Calculated properties

| formula | space group | functional | remark | result | experiment |
|---|---|---|---|---|---|
| AST zeolite SiO2 | Fm-3m | r2SCAN | - | volume 20.9 Å³ per atom | SiO2 (P3121): volume = 12.62 Å³/atom (diffraction) |
| tetragonal SnAg₂SbSe₄ | I4/mmm, no. 139 | r2SCAN+rVV10 | - | width of hyperbolic range 0.00 eV; mean interband ε2 from 800 to 2500 nm 34 | - |
| triclinic Fe₄HoBaO₇ | P1, no. 1 | r2SCAN+U | - | electron mass (at 10° from [111]) 4.9 m_e; electron mass (at 10° from [01−1]) 8.3 m_e; electron mass (at 8° from [1−1−1]) 13 m_e | - |
| cubic SnTlCaNa | F4̄3m, no. 216 | r2SCAN shifted to the HSE06 gap | The value of refractive_index_at_long_wavelengths lies beyond what a crystal can have, so it's doubtful | direct absorption at 589 nm 94 per μm; efficiency of an ideal solar cell 0.5 μm thick by direct absorption 7.4 % | - |
| CsCl-type ZnLu | - | r2SCAN | - | plasma frequency 5.12 eV; rms Fermi velocity 5.75 ×10⁵ m/s; resistivity times mean free path 11.1 ×10⁻¹⁶ Ω m² | - |
| hexagonal ZnRhNb | P6₃/mmc, no. 194 | r2SCAN | - | wavelength (dip in reflectance) 700 nm; reflectance (dip in reflectance) 57 % | - |
| tetragonal GaIn₄Mg₄ | I4/mmm, no. 139 | r2SCAN | - | electrons per atom (filled shells, Ga 4p) 2.2; band centre from the Fermi level (filled shells, Ga 4p) -3.30 eV | - |
| monoclinic C₄H₇N₃O₄S | P2₁/c, no. 14 | r2SCAN + SOC | - | valence spin splitting 0.00 meV; valence spin splitting coefficient α 0.00 eV Å; conduction spin splitting 0.00 meV; conduction spin splitting coefficient α 0.00 eV Å | - |
| tetragonal HfNa₄Te₄ | I4̄2m, no. 121 | r2SCAN+rVV10 | - | distance to the next valence band 0.00 eV | - |
| monoclinic CePO₄Cl | C2/m, no. 12 | r2SCAN | - | energy above hull 0.0 meV/atom; cohesive energy 5.70 eV/atom; density 4.23 g/cm³ | - |
| monoclinic Ba₂GeSe₂S₂ | P2₁/m, no. 11 | r2SCAN+rVV10 | - | bulk over shear modulus 2.27; longitudinal sound speed 3.26 km/s; transverse sound speed 1.72 km/s; mean sound speed 1.92 km/s; Debye temperature 186 K; minimum lattice thermal conductivity 0.40 W/(m K) | - |
| LiGa3I4 | I4/mmm | r2SCAN+rVV10 | - | mean Bader basin volume (Li) 4.7 Å³; mean Bader basin volume (Ga) 23.6 Å³; mean Bader basin volume (I) 46.5 Å³ | - |
| Mn3Pt4Au | Pmmm | r2SCAN | - | elastic constant (C44) 96.1 GPa; elastic constant (C55) 107 GPa; elastic constant (C66) 109 GPa | - |
| Tl2CuNpCl8 | P2/m | HSE06 | - | computed least direct gap 1.79 eV | - |
| monoclinic GaZnSr | C2/m, no. 12 | r2SCAN | - | nearest neighbours (Ga–Ga) 2.65 Å; nearest neighbours (Zn–Ga) 2.66 Å; nearest neighbours (Sr–Zn) 3.18 Å | - |
| hexagonal ScYSi₄CN₆ | P6₃mc, no. 186 | r2SCAN | - | electron density of states mass 2.2 m_e; effective density of conduction states at 300 K 8.3e+19 per cm³; distance to the next conduction band 0.00 eV; hole mass 0.76 m_e; hole density of states mass 0.99 m_e; effective density of valence states at 300 K 2.5e+19 per cm³ | - |